At the SevenNet-0 (machine-learned potential) level, NbTiO4 in P21/c (remark: without LO-TO splitting) shows a highest optical phonon frequency at Γ of 507 cm^-1. At the DFT (PBEsol) level, w-boron nitride (+3.38% shear, axes [1-100] and [11-20]) (remark: without LO-TO splitting) shows a highest optical phonon frequency at Γ of 1120 cm^-1. In the lab, unstrained BN (hexagonal, AA' stacking, P63/mmc) shows a highest zone-centre phonon of 1366 cm⁻¹ (Raman spectroscopy). According to DFT-LDA, GeSi9 in R3m (remark: without LO-TO splitting) has a highest optical phonon frequency at Γ of 506 cm^-1. At the PBE+rVV10L level, rock-salt silver fluoride (remark: without LO-TO splitting) shows a highest optical phonon frequency at Γ of 183 cm^-1. Measurements on it find a zone-centre TO phonon of 5.1 THz (NaCl structure).